DFT results

SG4 run on ilmenite-type ZnTiO3 in R-3, Ge substituting for Zn, 1 in 8 finished: calculated largest energy gap near the Fermi level = 1.568 eV, calculated energy separation between the highest filled and lowest empty states = 1.389 eV [measured: undoped ZnTiO3 (R-3): band gap 3.06 eV]
HSE06 run on monoclinic YSc2In3Te6 in #12, Tl_In defect (site 2 of 2), substituted fraction x = 1/9 finished: calculated largest energy gap near the Fermi level = 0.289 eV, calculated energy separation between the highest filled and lowest empty states = 0.289 eV
HSE06 run on monoclinic La4N2Se3 in #15 finished: calculated largest energy gap near the Fermi level = 2.398 eV, calculated energy separation between the highest filled and lowest empty states = 2.398 eV
vdW-DF-C09 run on orthorhombic ordered In0.5Ga0.5Se in #51 finished: calculated largest energy gap near the Fermi level = 0.618 eV, calculated energy separation between the highest filled and lowest empty states = 0.618 eV
CAM-B3LYP run on tetragonal Zn2SnSiAs4 in #121 finished: calculated largest energy gap near the Fermi level = 3.250 eV, calculated energy separation between the highest filled and lowest empty states = 3.250 eV
DD-RSH-CAM run on baddeleyite (zirconia) finished: calculated largest energy gap near the Fermi level = 6.395 eV, calculated energy separation between the highest filled and lowest empty states = 6.395 eV [measured: band gap 5.5 eV]
HSE06 run on C54 RuAl2 finished: calculated largest energy gap near the Fermi level = 0.591 eV, calculated energy separation between the highest filled and lowest empty states = 0.591 eV [measured: band gap 0.3 eV (polycrystal, 95% dense, Arrhenius fit of resistivity above 500 K)]
r2SCAN run on hexagonal InGaS3 in #169, neutral V_S defect (site 2 of 3), supercell size: 30 atoms finished: calculated largest energy gap near the Fermi level = 2.204 eV, calculated energy separation between the highest filled and lowest empty states = 2.204 eV [measured: undoped InGaS3 (P61): band gap 2.73 eV (imaging spectroscopic ellipsometry)]
SCAN+rVV10 run on monoclinic Be2Cd2Zn3S7 in #8, neutral V_Be defect (site 1 of 2), supercell size: 42 atoms (remark: doubtful: the moment doesn't fit the electron count, so bands are partly filled on this k-mesh) finished: calculated largest energy gap near the Fermi level = 2.441 eV, calculated energy separation between the highest filled and lowest empty states = 0.000 eV
vdW-DF-cx run on rhombohedral Y2Sc2In3N7 in #160, neutral Sc_Y defect (site 1 of 2), supercell size: 42 atoms finished: calculated largest energy gap near the Fermi level = 1.080 eV, calculated energy separation between the highest filled and lowest empty states = 1.080 eV
HSE06 run on orthorhombic KNa2P in #59, neutral He_i defect, supercell size: 32 atoms finished: calculated largest energy gap near the Fermi level = 0.959 eV, calculated energy separation between the highest filled and lowest empty states = 0.959 eV
r2SCAN run on Bi6WO12 in R-3 finished: calculated largest energy gap near the Fermi level = 2.712 eV, calculated energy separation between the highest filled and lowest empty states = 2.712 eV
HSE06 run on Li3CuCl4 in R3m, Br substituting for Cl (site 4 of 4), 1 in 16 finished: calculated largest energy gap near the Fermi level = 3.653 eV, calculated energy separation between the highest filled and lowest empty states = 3.653 eV
PBEsol run on orthorhombic SiO2 (silica) in #19, Li_Si defect (site 1 of 2), substituted fraction x = 1/8 finished: calculated largest energy gap near the Fermi level = 4.395 eV, calculated energy separation between the highest filled and lowest empty states = 0.253 eV [measured: undoped SiO2 (amorphous, fused silica): band gap 9.0 eV (298 K)]
PBEsol run on orthorhombic Al4PAsSb2 in #38, Zn_Al defect (next to 2 As and 2 Sb), substituted fraction x = 1/24 finished: calculated largest energy gap near the Fermi level = 0.467 eV, calculated energy separation between the highest filled and lowest empty states = 0.000 eV
r2SCAN run on beta-Li3TaO4 in C2/c, Ni substituting for Li (site 1 of 3), 1 in 12 finished: calculated largest energy gap near the Fermi level = 1.425 eV, calculated energy separation between the highest filled and lowest empty states = 1.425 eV [measured: undoped Li3TaO4 (C2/c): smallest direct gap 4.85 eV (diffuse reflectance)]
DD-RSH-CAM run on tetragonal Cs2PbCl2At2 in #139, neutral V_Cs defect, supercell size: 35 atoms (remark: doubtful: the k-mesh, or the interpolation on it, may be too coarse) finished: calculated largest energy gap near the Fermi level = 3.159 eV
B1WC run on LN-type zinc metastannate, Nb_Sn defect, 25% Nb doping (remark: doubtful: the moment doesn't fit the electron count, so bands are partly filled on this k-mesh) finished: calculated largest energy gap near the Fermi level = 3.044 eV, calculated energy separation between the highest filled and lowest empty states = 0.000 eV, total magnetic moment per cell = 0.749 Bohr magnetons, largest atomic spin magnetic moment = 0.538 Bohr magnetons [measured: undoped ZnSnO3 (R3c): band gap 3.4 eV]
HSE06 run on orthorhombic ordered Cd0.75Zn0.25O in #65, neutral V_Cd defect (site 2 of 2), supercell size: 32 atoms finished: calculated largest energy gap near the Fermi level = 0.790 eV, calculated energy separation between the highest filled and lowest empty states = 0.000 eV, total magnetic moment per cell = 2 Bohr magnetons, largest atomic spin magnetic moment = 0.246 Bohr magnetons [measured: undoped Cd0.75Zn0.25O (alloy, Fm-3m): optical gap 2.8 eV]
r2SCAN+rVV10 run on monoclinic Hg2PCl2 in #12 finished: calculated largest energy gap near the Fermi level = 1.925 eV, calculated energy separation between the highest filled and lowest empty states = 1.925 eV
LDA run on 2H-tungsten disulfide finished: calculated largest energy gap near the Fermi level = 0.852 eV, calculated energy separation between the highest filled and lowest empty states = 0.852 eV [measured: band gap 1.32 eV (indirect, bulk)]
WC run on MgMoN2 in P63/mmc finished: calculated largest energy gap near the Fermi level = 0.738 eV, calculated energy separation between the highest filled and lowest empty states = 0.738 eV
HSE06 run on YCuOSe in P4/nmm, Pd substituting for Cu, 1 in 8 finished: calculated largest energy gap near the Fermi level = 2.033 eV, calculated energy separation between the highest filled and lowest empty states = 0.000 eV [measured: undoped YCuOSe (P4/nmm): optical gap 2.58 eV (polycrystal, bulk sample)]
r2SCAN+D3(BJ)-ATM run on Ga6As5Sb in P3m1, Te substituting for Sb, 1 in 4 finished: calculated largest energy gap near the Fermi level = 0.469 eV, calculated energy separation between the highest filled and lowest empty states = 0.000 eV